MgSnF<sub>6</sub> (magnesium hexafluorostannate) (space group R-3) by r2SCAN-L -> enthalpy of formation -3.0 eV atom⁻¹
ordered Zr<sub>0.25</sub>Ti<sub>0.75</sub>Te<sub>2</sub> (space group R-3m) by HSE06+D3(BJ) (remark: doubtful: it includes the strain energy of another functional's geometry) -> enthalpy of formation -0.8 eV atom⁻¹
Hf4S5Se3 (space group Pm) by rVV10 -> enthalpy of formation -1.5 eV atom⁻¹
Zr<sub>3</sub>MoS<sub>4</sub>Se<sub>2</sub>Te<sub>2</sub> (space group P1) by r2SCAN+D3(BJ) -> enthalpy of formation -1.2 eV atom⁻¹
Ta<sub>2</sub>GaB (space group R3m) by AM05 (remark: doubtful: it includes the strain energy of another functional's geometry) -> enthalpy of formation -0.5 eV atom⁻¹
InAu<sub>5</sub>Al (space group P4/mmm) by PET-OMat-S (machine-learned potential) -> enthalpy of formation -0.2 eV atom⁻¹
NaAlSe2 (space group P-3m1) by PET-OMat-S (machine-learned potential) -> enthalpy of formation -1.0 eV atom⁻¹
Ti2Bi5S12 (space group C2/m) by r2SCAN+rVV10 -> enthalpy of formation -0.8 eV atom⁻¹
Rh<sub>5</sub>Sb<sub>3</sub> (space group Cmmm) by optB88-vdW (remark: doubtful: it includes the strain energy of another functional's geometry) -> enthalpy of formation 0.0 eV atom⁻¹
CuHfO3 (space group R3c) by rev-vdW-DF2 (remark: doubtful: it includes the strain energy of another functional's geometry) -> enthalpy of formation -2.4 eV atom⁻¹
NiCo<sub>3</sub>Si<sub>4</sub> (space group R3) by r2SCAN meta-GGA -> enthalpy of formation -0.5 eV atom⁻¹
BaHOBr (space group P6<sub>3</sub>mc) by HSE06 hybrid DFT -> enthalpy of formation -2.1 eV atom⁻¹
ordered ZnIn<sub>0.5</sub>Ga<sub>0.5</sub> (space group P4/mmm) by SevenNet-l3i5 (machine-learned potential) -> enthalpy of formation 0.1 eV atom⁻¹
Sr2SnGaSi (space group Pm) by r2SCAN meta-GGA -> enthalpy of formation -0.5 eV atom⁻¹
Ba2ZnGa (space group P4/mmm) by HSE06 hybrid DFT -> enthalpy of formation -0.2 eV atom⁻¹
Sc<sub>2</sub>InAlN<sub>4</sub> (space group P3m1) by WC -> enthalpy of formation -1.4 eV atom⁻¹
Al3As5GaIn (space group R3m, No. 160) by DFT-LDA -> enthalpy of formation -0.4 eV atom⁻¹
CuAgCoBr<sub>4</sub> (space group I-4) by BEEF-vdW -> enthalpy of formation -0.5 eV atom⁻¹
Heusler YCu2In (space group Fm-3m) by r2SCAN meta-GGA -> enthalpy of formation -0.4 eV atom⁻¹
ZnLi<sub>3</sub> (space group I4/mmm) by DFT-LDA -> enthalpy of formation -0.1 eV atom⁻¹
half-Heusler ZrPdGe by DFT-LDA -> enthalpy of formation -0.9 eV atom⁻¹
Bi2Sc2AlN5 (space group R3m) by BEEF-vdW -> enthalpy of formation -0.5 eV atom⁻¹
hexagonal gadolinium oxysulphide (space group P-3m1) by r2SCAN meta-GGA -> enthalpy of formation -3.4 eV atom⁻¹ [experiment: formation enthalpy -1744 kJ/mol (powder, average of compiled experimental values)]
TiMo<sub>2</sub>Si<sub>6</sub> (space group C222) by r2SCAN meta-GGA -> enthalpy of formation -0.5 eV atom⁻¹